DFT results

| Formula | Symmetry | System | experimental value | Theory | Result |
|---|---|---|---|---|---|
| monoclinic Fe$_{3}$Si$_{4}$ (iron silicide) | C2/m, No. 12 | - | - | r2SCAN meta-GGA | lattice parameter along the a axis 11.04 Å; lattice parameter b 3.696 Å; c 4.683 Å; density ρ 5.069 g/cm³; mean distance to the closest neighbouring atom 2.354 Å; ∠(a, c) of the conventional cell 106.4 deg |
| wolframite-type zinc molybdenum oxide | - | rhenium substitutional on zinc, 1-in-4 replacement | - | r2SCAN meta-GGA | lattice parameter along the a axis 4.643 Å; lattice parameter b 5.679 Å; c 4.978 Å; average nearest-neighbor distance at the 6-coordinate dopant site 1.996 Å; ΔV$_{atom}$/V$_{atom}$ 0.410 % |
| CrB-type nickel monoboride | - | - | a = 2.925, b = 7.396, c = 2.966 Å (diffraction, on the paper's own axes) | r2SCAN meta-GGA | lattice parameter along the a axis 2.920 Å; lattice parameter b 7.307 Å; c 2.962 Å |
| trigonal Mo$_{2}$Nb$_{2}$S$_{7}$Se | P3m1, No. 156 | arsenic substitutional on sulfur (site 1 of 7), 1-in-21 replacement | - | r²SCAN+D3(BJ) | lattice parameter along the a axis 3.265 Å; c 24.70 Å; average nearest-neighbor distance at the 3-coordinate dopant site 2.597 Å; ΔV$_{atom}$/V$_{atom}$ 0.457 % |